{"formula": "Zr2Ru5Si3", "sg": "Cmc21", "xc": "r2SCAN", "ρ_calc [g cm⁻³]": 8.65, "decomposition energy (negative if stable) [meV atom⁻¹]": 50, "cohesive energy of the solid [eV atom⁻¹]": 6.42, "DOS at the Fermi level [per eV per atom]": 0.62}
{"formula": "Sc32ZnSb31", "sg": "Im-3m", "case": "no spin", "xc": "r2SCAN", "E_form [eV atom⁻¹]": -0.7}
{"formula": "(213̄1)-oriented FeNbB surface", "sg": "P6̄2m", "xc": "r2SCAN", "specific surface energy [J m⁻²]": 3.3}
{"formula": "(213)-oriented scheelite-type MoEuO₄ surface", "xc": "r²SCAN+U", "specific surface energy [J m⁻²]": 0.7}
{"formula": "Ti₂K₂O₅", "sg": "C2/m", "xc": "r²SCAN+rVV10", "E_form [eV atom⁻¹]": -2.9}
{"formula": "2H-SiC", "sg": "P63mc", "case": "In on Si's site", "xc": "the study of a defect in HSE06 (on r²SCAN's structures)", "acceptor transition level of the defect above the valence band maximum (HSE06) [eV]": 0.46, "HSE06 depth of the defect's deepest level from the nearer band edge [eV]": 0.46}
{"formula": "Sn₇AuAg₁₆Se₁₆S₈", "sg": "Pm", "xc": "r²SCAN+rVV10", "E_form [eV atom⁻¹]": -0.2}
{"formula": "OsMg₂Y₃", "sg": "P4/mmm", "xc": "r2SCAN", "ρ_calc [g cm⁻³]": 5.52, "decomposition energy (negative if stable) [meV atom⁻¹]": 18, "cohesive energy of the solid [eV atom⁻¹]": 4.15, "DOS at the Fermi level [per eV per atom]": 0.46}
{"formula": "Zr6NiGa2", "sg": "P-62m", "xc": "r2SCAN", "ρ_calc [g cm⁻³]": 6.90, "decomposition energy (negative if stable) [meV atom⁻¹]": 10, "cohesive energy of the solid [eV atom⁻¹]": 5.39, "DOS at the Fermi level [per eV per atom]": 1.07}
{"formula": "HgCuAgSiS₄", "sg": "I4̄", "xc": "r2SCAN", "cell volume per atom [Å3/atom]": 21}
{"formula": "SnTi₂", "sg": "P6̄2m", "xc": "r2SCAN", "cell volume per atom [Å3/atom]": 19, "expt.": "SnTi2 (P63/mmc): volume 17.81 Å³/atom (diffraction)"}
{"formula": "Sn₅Ir₆B₂", "sg": "P6̄2m", "xc": "r2SCAN", "shear elastic modulus [GPa]": 72, "modulus of elasticity [GPa]": 193}
{"formula": "Ge₄AsTe₅", "sg": "Immm", "xc": "r²SCAN+rVV10, for its lowest face", "surface formation energy per unit area [J m⁻²]": 0.33}
{"formula": "ReMo₈Sc₁₅O₄₈", "sg": "Fmm2", "xc": "HSE06", "calculated bandgap [eV]": 1.1}
{"formula": "VCd₁₁Hg₁₂O₂₄", "sg": "C2/m", "xc": "r2SCAN", "remark": "the magnetic order is undecided", "largest atomic magnetic moment [μB]": 1.42, "saturation magnetization [T]": 0.00, "magnitude of the spin polarisation P at the Fermi energy [%]": 0.00, "energy of the lowest non-ferromagnetic order relative to the ferromagnetic state [meV per magnetic atom]": -2}
{"formula": "AlInO₂", "sg": "R3̄m", "xc": "r2SCAN", "E_form [eV atom⁻¹]": -2.4}
{"formula": "Heusler InZrAu₂", "sg": "Fm3̄m", "xc": "r2SCAN", "ρ_calc [g cm⁻³]": 12.85, "decomposition energy (negative if stable) [meV atom⁻¹]": 26, "cohesive energy of the solid [eV atom⁻¹]": 4.24, "DOS at the Fermi level [per eV per atom]": 0.31}
{"formula": "Ag2CuPSe4", "sg": "I-4", "case": "(101) surface", "xc": "r2SCAN", "specific surface energy [J m⁻²]": 0.2}
{"formula": "Al₆GaIn₁₇O₃₆", "sg": "P1", "xc": "r2SCAN", "calculated bandgap [eV]": 2.4}
{"formula": "ZnNi₁₆Y₂", "sg": "R3m", "xc": "r2SCAN", "compression modulus [GPa]": 171}
{"formula": "CuTaS3", "sg": "Pnma", "case": "neutral Cu vacancy, Cu-rich", "xc": "r2SCAN", "E_form [eV]": 1.6}
{"formula": "VSb₇As₂₄Te₄₈", "sg": "Cm", "xc": "r²SCAN+rVV10", "E_form [eV atom⁻¹]": 0.0}
{"formula": "Ba3Ga4O9", "sg": "P-1", "xc": "r2SCAN", "calculated smallest valence-to-conduction band separation at the same k-point [eV]": 3.68}
{"formula": "Ni3TeSe", "sg": "P21/m", "xc": "r²SCAN+rVV10", "E_form [eV atom⁻¹]": -0.2}